Q: What does r²SCAN+rVV10 give for Ga2TeSe2 [Cc, monoclinic]?
A: The energy of formation is -0.58 eV/atom.

Q: What does DFT (r2SCAN) give for NbO2 [P63/mmc]?
A: The volume is 12.7 Å³/atom.
When NbO2 (I41/a) is measured, the volume is 11.72 Å³/atom (diffraction).

Q: What does Boltzmann equation in r²SCAN give for RhF3 [R-3c] (temperature: 300)?
A: The mean lattice thermal conductivity at 300 K by the Boltzmann equation in r2SCAN is 26.35 W/(m K).

Q: What does DFT (r2SCAN) give for NaBa2Pt [R-3m]?
A: The volume is 46.2 Å³/atom.

Task: estimate the DFT-PBEsol result for Mo2Ti3Si3B [P6_3/mcm, hexagonal].
Answer: mean linear thermal expansion at 300 K in the full quasi-harmonic approximation by PBEsol 6.8 10⁻⁶/K and share of the other modes' expansion at 300 K that stiffening modes cancel, by PBEsol 0.0 %

Q: What does PBEsol, harmonic give for RuTcTiSb [P4/nmm, tetragonal] (element: Sb)?
A: The root-mean-square displacement of Sb along one axis at 298 K by PBEsol is 0.056 Å.

Task: estimate the DFT (r2SCAN) result for Cr2AgYO8 [I-4, tetragonal].
Answer: energy of formation -2.10 eV/atom

Q: What does G0W0 with spin-orbit coupling give for InAsF6 [R-3, rhombohedral]?
A: The calculated band gap is 7.06 eV.

Q: What does r²SCAN+rVV10 give for SnCaF6 [Fm-3m, cubic]?
A: The net moment is 0.00 μB/atom.

Task: estimate the DFT (r2SCAN) result for Be2ScLiGe2 [P6_3/mmc, hexagonal].
Answer: density 4.12 g/cm³, energy above competing phases 63 meV/atom, cohesive energy 3.87 eV/atom and states at Fermi level 0.20 per eV per atom

Task: estimate the DFT (r2SCAN) result for BaCdSnAs [P4/nmm].
Answer: volume 30.1 Å³/atom

Q: What does DFT (r2SCAN) give for RhNiAs [P4/nmm, tetragonal]?
A: The net moment is 0.00 μB/atom.

Q: What does PBEsol, harmonic give for AlB2-type Zn2Sc (element: Zn)?
A: The lowest optical phonon at Γ (negative if imaginary) by PBEsol is 116 cm⁻¹, the highest phonon at Γ without the LO shift by PBEsol is 227 cm⁻¹, the lowest phonon among the waves that double the cell (negative if imaginary) by PBEsol is -16 cm⁻¹, the most imaginary phonon (negative, or 0 if there is none) by PBEsol is -16 cm⁻¹ and the top of the phonon spectrum by PBEsol is 264 cm⁻¹.

Q: What does r²SCAN+rVV10 give for PbI2 [Fm-3m, cubic]?
A: The lowest optical vibration is 36 cm⁻¹ and the top vibration frequency is 102 cm⁻¹.

Q: What does DFT (r2SCAN) give for ordered In0.5Ga1.5Se3 [P1, triclinic]?
A: The net moment is 0.00 μB/atom.

Task: estimate the DFT (LDA) result for In2Pb4Bi [R-3m].
Answer: energy of formation 0.02 eV/atom